DFT results

hexagonal Mg2ZnBN3 (space group P63/mmc) (-0.75% (0001) biaxial strain) was studied in HSE06, where its lattice constant a equals 3.428 Å, its lattice constant c equals 16.51 Å, its density equals 3.299 g/cm³, its mean distance to the nearest neighbour equals 1.736 Å, its shortest distance from Mg to its first shell of neighbours equals 2.097 Å and its longest distance from Mg to its first shell of neighbours equals 2.098 Å.
Within PBEsol, tetragonal yttrium iron boride YFeB (space group P4/nmm) (at 16 gigapascals) is found to have a lattice constant a of 3.469 Å, a lattice constant c of 6.328 Å, a density of 6.785 g/cm³, a mean distance to the nearest neighbour of 2.243 Å, a shortest distance from B to its first shell of neighbours of 2.033 Å and a longest distance from B to its first shell of neighbours of 2.033 Å.
tetragonal intermetallic Rh5Fe (space group P4/mmm) was studied in PBEsol (remark: not the ground state), where its lattice constant a equals 2.665 Å, its lattice constant c equals 11.10 Å, its density equals 12.02 g/cm³, its mean distance to the nearest neighbour equals 2.618 Å, its shortest distance from Fe to its first shell of neighbours equals 2.571 Å and its longest distance from Fe to its first shell of neighbours equals 2.665 Å.
Cr5Co (space group Cmmm) was studied in PBEsol (remark: doubtful), where its lattice constant a equals 3.961 Å, its lattice constant b equals 11.87 Å, its lattice constant c equals 2.840 Å, its density equals 7.928 g/cm³ and its mean distance to the nearest neighbour equals 2.422 Å.
rhombohedral MgPb3Se2Te2 (space group R3m) was studied in HSE06, where its lattice constant a equals 4.359 Å, its lattice constant c equals 43.26 Å, its density equals 7.413 g/cm³ and its mean distance to the nearest neighbour equals 3.028 Å.
Within r2SCAN+D3(BJ), monoclinic C10H6B2F4N4 (space group C2/m) is found to have a lattice constant a of 10.83 Å, a lattice constant b of 9.450 Å, a lattice constant c of 5.362 Å, a density of 1.735 g/cm³, a mean distance to the nearest neighbour of 1.219 Å and a β of the conventional cell of 102.5 °. In the lab, C10H6B2F4N4 (C2/m) shows a = 10.974, b = 9.604, c = 5.526 Å (295 K, X-ray diffraction, on the paper's own axes).
orthorhombic barium scandium niobium oxide Ba2ScNbO6 (space group Amm2) (-4.5% (010) biaxial strain) was studied in PBEsol, where its lattice constant a equals 7.838 Å, its lattice constant b equals 5.987 Å, its lattice constant c equals 5.566 Å, its density equals 6.467 g/cm³, its mean distance to the nearest neighbour equals 2.093 Å and its shortest distance from Ba to its first shell of neighbours equals 2.668 Å.
Within PBE+U, Ca2NiAsO6 (space group I4/m) is found to have a lattice constant a of 5.311 Å and a lattice constant c of 7.917 Å.
Within r2SCAN, monoclinic iridium bismuth oxide IrBiO4 (space group C2/c) is found to have a lattice constant a of 12.02 Å, a lattice constant b of 4.840 Å, a lattice constant c of 5.331 Å, a density of 10.39 g/cm³, a mean distance to the nearest neighbour of 1.992 Å and a β of the conventional cell of 106.5 °.
orthorhombic intermetallic LaZn2 (space group Imma) (+1.5% (010) biaxial strain) was studied in PBEsol, where its lattice constant a equals 4.674 Å, its lattice constant b equals 7.421 Å, its lattice constant c equals 7.392 Å, its density equals 6.986 g/cm³, its mean distance to the nearest neighbour equals 2.770 Å and its shortest distance from Zn to its first shell of neighbours equals 2.596 Å. Experimentally, LaZn2 (Imma) has a = 4.677, b = 7.615, c = 7.749 Å (diffraction, on the paper's own axes).
trigonal In8N3As4Sb (space group P3m1) was studied in r2SCAN, where its lattice constant a equals 4.050 Å, its lattice constant c equals 27.04 Å, its density equals 5.974 g/cm³ and its mean distance to the nearest neighbour equals 2.390 Å.
HfPt3Se5Te3 (space group P3m1) was studied in r2SCAN+rVV10, where its lattice constant a equals 3.825 Å, its lattice constant c equals 22.43 Å, its density equals 9.002 g/cm³ and its mean distance to the nearest neighbour equals 2.629 Å.
Within r2SCAN, orthorhombic scandium iridium chromium oxide Sc2IrCrO8 (space group Cmmm) is found to have a lattice constant a of 6.489 Å, a lattice constant b of 6.680 Å, a lattice constant c of 6.194 Å, a density of 5.717 g/cm³ and a mean distance to the nearest neighbour of 1.922 Å.
tetragonal cesium copper tribromide (space group I4/mmm) (+0.8% uniaxial strain parallel to [001]) was studied in HSE06, where its lattice constant a equals 7.599 Å, its lattice constant c equals 11.54 Å, its density equals 4.347 g/cm³, its mean distance to the nearest neighbour equals 2.632 Å, its shortest distance from Br to its first shell of neighbours equals 2.290 Å and its longest distance from Br to its first shell of neighbours equals 2.352 Å.
Within r2SCAN, orthorhombic intermetallic Fe4Co2PtNi3 (space group Amm2) is found to have a lattice constant a of 3.467 Å, a lattice constant b of 3.693 Å, a lattice constant c of 18.28 Å, a density of 10.11 g/cm³, a mean distance to the nearest neighbour of 2.489 Å and a shortest distance from Ni to its first shell of neighbours of 2.460 Å.
Within r2SCAN+D3(BJ), ZrSnPtSe3Te3 (space group Cm) (+2.4% biaxial strain in the (100) plane) is found to have a lattice constant a of 36.53 Å, a lattice constant b of 3.979 Å, a lattice constant c of 6.877 Å, a density of 6.934 g/cm³, a mean distance to the nearest neighbour of 2.707 Å and a shortest distance from Pt to its first shell of neighbours of 2.531 Å.